HSE06@PBE predicts that rock-salt CsF (+2% biaxial strain in the (001) plane) has a computed smallest direct gap of 7.606 eV.
r2SCAN+D3(BJ) gives ZrPtSi (space group Pnma) (+3% biaxial strain in the (001) plane) a lowest optical phonon at the zone centre (negative if imaginary) of 70.04 cm⁻¹.
DFT-PBE gives PdNiTe₄ (space group P2/m, #10) (+2.25% shear strain between [010] and [100]) a density of states within about 0.2 eV of the Fermi level of 0.484 states/eV per atom.
PBE+rVV10L gives Pd₄GePb (space group P6̄m2, #187) a density of states within about 0.2 eV of the Fermi level of 0.511 states/eV per atom.
Measurements on CuCr2Se4 (Fd-3m) find a saturation moment per atom of 0.7157 μB (single crystal, magnetization). HSE03 gives CuCr2Se4 (space group Fd-3m) a magnetic moment of 0.80 μB per atom.
DFT-PBEsol gives ordered Hf₀.₅Zr₀.₅O₂ (space group P2₁/m, #11) (+1.6% biaxial strain in the (001) plane, other dimensions held) (remark: doubtful) a hole mass (harmonic mean over directions) of 1.226 m_e.
DFT-PBE predicts that CoRhAl₂ (space group P4/mmm, #123) (on the lattice of CoNiAl2) has a mean distance to the nearest neighbour of 2.473 Å and a mean distance from the Rh site to its 8 nearest neighbours of 2.541 Å.
HSE06@PBE gives InGaPAs (space group Pm) a computed smallest direct gap of 1.038 eV.
DFT-PBEsol gives GeVN₂ (space group R3̄m, #166) a magnetic moment of 0.22 μB per atom.
DFT-PBEsol predicts that LuY2O4Cl (space group P4/mmm) has a computed smallest direct gap of 1.978 eV.
PBE+U gives Ca₂FeB₂O₆ (space group P2₁/c, #14) a lattice constant a of 5.792 Å, a lattice constant b of 8.496 Å, a lattice constant c of 6.076 Å and a β of the conventional cell of 118.0 °.
DFT-PBEsol predicts that Ga₃AlIn₂N₆ (space group P31m, #157) has an electron effective mass of 0.14 electron masses.
revTPSS predicts that Sc₃B₅N₈ (space group P3m1, #156) has a density of states within about 0.4 eV of the Fermi level of 0.272 states/eV per atom.
SevenNet-0+D3(BJ) (machine-learned potential) predicts that Sr2MgTeO6 (space group C2/m) has a formation energy of -2.48 eV per atom.
Measurements on BaTe (Fm-3m) find a density of 5.13 g/cm³ (298 K) and a = 7 Å (cF8). DFT-PBEsol predicts that rock-salt BaTe has a density of 5.246 g/cm³, a mean distance to the nearest neighbour of 3.474 Å, a lattice constant a of 6.948 Å and a mean distance from the Ba site to its 6 nearest neighbours of 3.474 Å.
DFT-PBE predicts that Cr3Au3C (space group Fd-3m) has a lattice constant a of 11.77 Å.